compound; space group; case; experiment; functional; remark; result
RuCu2Al4; Cmmm; -; -; hybrid DFT (HSE06); doubtful: the k-mesh, or the interpolation on it, may be too coarse; "shear modulus (Hill average) 88.53 GPa; Young's modulus (Hill average) 218.7 GPa"
rhombohedral LaTlS2; R-3m, #166; -; -; MACE-MPA-0 (machine-learned potential); -; "shear modulus (Hill average) 20.03 GPa; Young's modulus (Hill average) 51.31 GPa; elastic constant C11 74.38 GPa; elastic constant C12 24.35 GPa; elastic constant C13 25.53 GPa; elastic constant C33 55.23 GPa"
cubic BaSrHgGe; F-43m, #216; with the lattice vectors of BaSrHgSn; -; DFT-PBEsol; -; "shear modulus (Hill average) 16.34 GPa; Young's modulus (Hill average) 39.79 GPa; elastic constant C11 48.01 GPa; elastic constant C12 11.24 GPa; elastic constant C44 15.10 GPa; Poisson's ratio (Hill average) 0.218"
Li2CaMgBr6; R3; on the lattice of Li2CaMgCl6; -; DFT-PBEsol; -; "shear modulus (Hill average) 18.98 GPa; Young's modulus (Hill average) 51.54 GPa; elastic constant C11 84.93 GPa; elastic constant C12 49.47 GPa; elastic constant C13 49.05 GPa"
Pt3SSe5; P31m; -; -; MACE-MPA-0+D3(BJ) (machine-learned potential); doubtful: it relaxed to a cell whose proportions differ from the given one's by over 8%; "shear modulus (Hill average) 36.03 GPa; Young's modulus (Hill average) 92.16 GPa; elastic constant C11 209.6 GPa; elastic constant C12 92.39 GPa; elastic constant C13 53.77 GPa; elastic constant C33 44.07 GPa"
orthorhombic MgGe2O5; Cmcm, #63; -; -; MACE-MPA-0 (machine-learned potential); -; "shear modulus (Hill average) 70.61 GPa; Young's modulus (Hill average) 184.2 GPa; Poisson's ratio (Hill average) 0.304; longitudinal speed of sound in a polycrystal 7.318 km/s; transverse speed of sound in a polycrystal 3.882 km/s; elastic Debye temperature 579.8 K"
InSbSe2Te; P3m1; -; -; r2SCAN+D3(BJ); -; "shear modulus (Hill average) 16.51 GPa; Young's modulus (Hill average) 42.79 GPa; elastic constant C11 79.78 GPa; elastic constant C12 31.38 GPa; elastic constant C13 17.21 GPa"
SrMgIn2Ga2; P-3m1; -; -; PET-OMat-S (machine-learned potential); -; "shear modulus (Hill average) 12.83 GPa; Young's modulus (Hill average) 34.34 GPa; elastic constant C11 60.20 GPa; elastic constant C12 41.74 GPa; elastic constant C13 16.87 GPa; elastic constant C33 53.71 GPa"
trigonal Rh4NiMn5; P3m1, #156; -; -; PET-OMat-S (machine-learned potential); -; "shear modulus (Hill average) 127.4 GPa; Young's modulus (Hill average) 318.2 GPa; elastic constant C11 395.5 GPa; elastic constant C12 99.41 GPa; elastic constant C13 127.8 GPa; elastic constant C33 400.3 GPa"
tetragonal NaIn3As2Se2; P-4m2, #115; -; -; PET-MAD-S 1.6 (machine-learned potential); -; "shear modulus (Hill average) 12.37 GPa; Young's modulus (Hill average) 33.67 GPa; elastic constant C11 74.00 GPa; elastic constant C12 16.78 GPa; elastic constant C13 31.01 GPa; elastic constant C33 56.12 GPa"
monoclinic Zr2PtCo; P2_1/m, #11; -; -; MACE-MPA-0 (machine-learned potential); -; "shear modulus (Hill average) 41.24 GPa; Young's modulus (Hill average) 112.9 GPa; Poisson's ratio (Hill average) 0.369; longitudinal speed of sound in a polycrystal 4.432 km/s; transverse speed of sound in a polycrystal 2.018 km/s; elastic Debye temperature 258.9 K"
Zr8Ni; I4/mmm; -; -; EAM (force field); doubtful: it relaxed to a cell whose proportions differ from the given one's by over 8%; "shear modulus (Hill average) 28.70 GPa; Young's modulus (Hill average) 78.94 GPa; elastic constant C11 114.2 GPa; elastic constant C12 100.9 GPa; elastic constant C13 100.8 GPa; elastic constant C33 116.2 GPa"
monoclinic YLuCd2P2O2; P2/m, #10; -; -; MACE-MPA-0+D3(BJ) (machine-learned potential); -; "shear modulus (Hill average) 44.57 GPa; Young's modulus (Hill average) 118.4 GPa; Poisson's ratio (Hill average) 0.328; longitudinal speed of sound in a polycrystal 5.055 km/s; transverse speed of sound in a polycrystal 2.558 km/s; elastic Debye temperature 327.3 K"
hexagonal In3Y3RhCuZn; P-62c, #190; -; -; MACE-MPA-0 (machine-learned potential); -; "shear modulus (Hill average) 33.76 GPa; Young's modulus (Hill average) 88.56 GPa; elastic constant C11 122.7 GPa; elastic constant C12 47.96 GPa; elastic constant C13 69.73 GPa; elastic constant C33 87.54 GPa"
orthorhombic LuSeCl; Pmmn, #59; -; -; rev-vdW-DF2; -; "shear modulus (Hill average) 15.84 GPa; Young's modulus (Hill average) 40.03 GPa; Poisson's ratio (Hill average) 0.263"
orthorhombic CuInSn; Fmm2, #42; -; -; PET-OMAD-S (machine-learned potential); -; "shear modulus (Hill average) 19.29 GPa; Young's modulus (Hill average) 52.60 GPa; highest zone-centre vibration of the computed cell 171.2 cm⁻¹; energy relative to the P42/mmc order -0.002 meV/atom; Poisson's ratio (Hill average) 0.363; longitudinal speed of sound in a polycrystal 3.388 km/s"
tetragonal Mg5PdIn; P4/mmm, #123; -; -; MACE-MPA-0 (machine-learned potential); -; "shear modulus (Hill average) 22.28 GPa; Young's modulus (Hill average) 56.97 GPa; elastic constant C11 69.93 GPa; elastic constant C12 27.04 GPa; elastic constant C13 34.09 GPa; elastic constant C33 56.37 GPa"
monoclinic TaMoCo5Pt; C2, #5; -; -; PET-OMat-S (machine-learned potential); -; "shear modulus (Hill average) 119.9 GPa; Young's modulus (Hill average) 307.1 GPa; highest zone-centre vibration of the computed cell 279.9 cm⁻¹; energy relative to the Amm2 order -0.133 meV/atom; Poisson's ratio (Hill average) 0.281; longitudinal speed of sound in a polycrystal 5.550 km/s"
tetragonal ZrNbO4; I-4m2, #119; -; -; SevenNet-l3i5 (machine-learned potential); -; "shear modulus (Hill average) 24.52 GPa; Young's modulus (Hill average) 70.18 GPa; elastic constant C11 236.2 GPa; elastic constant C12 186.2 GPa; elastic constant C13 142.7 GPa; elastic constant C33 169.8 GPa"
cubic NiAl2; Fm-3m, #225; with the lattice vectors of PdAl2; -; DFT-PBEsol; doubtful: differences from other cells or methods may come from unequal k-meshes, smearings or other settings; "shear modulus (Hill average) 41.34 GPa; Young's modulus (Hill average) 102.2 GPa; elastic constant C11 119.4 GPa; elastic constant C12 37.22 GPa; elastic constant C44 41.49 GPa"
hexagonal Pb5Se4Te; P-6m2, #187; -; -; PET-OMat-S (machine-learned potential); -; "shear modulus (Hill average) 7.63 GPa; Young's modulus (Hill average) 21.38 GPa; energy relative to the P3m1 order 0.817 meV/atom; Poisson's ratio (Hill average) 0.401"
LaPO4; I41/a; -; LaPO4 (P21/c): shear modulus = 58 GPa (polycrystal), Young's modulus = 133 GPa (polycrystal); MACE-MPA-0 (machine-learned potential); -; "shear modulus (Hill average) 41.09 GPa; Young's modulus (Hill average) 112.3 GPa; elastic constant C11 216.6 GPa; elastic constant C12 110.0 GPa; elastic constant C13 107.8 GPa; elastic constant C33 188.9 GPa"
tetragonal LuZnSbO; P4/nmm, #129; -; -; MACE-MPA-0 (machine-learned potential); doubtful: it relaxed to a cell whose proportions differ from the given one's by over 8%; "shear modulus (Hill average) 12.75 GPa; Young's modulus (Hill average) 36.47 GPa; elastic constant C11 128.3 GPa; elastic constant C12 70.22 GPa; elastic constant C13 66.17 GPa; elastic constant C33 120.3 GPa"
CdBr3; C2; -; -; PET-OMat-S (machine-learned potential); doubtful: it relaxed to a cell whose proportions differ from the given one's by over 8%; "shear modulus (Hill average) 1.66 GPa; Young's modulus (Hill average) 4.03 GPa; Poisson's ratio (Hill average) 0.214; longitudinal speed of sound in a polycrystal 1.166 km/s; transverse speed of sound in a polycrystal 0.703 km/s; elastic Debye temperature 65.76 K"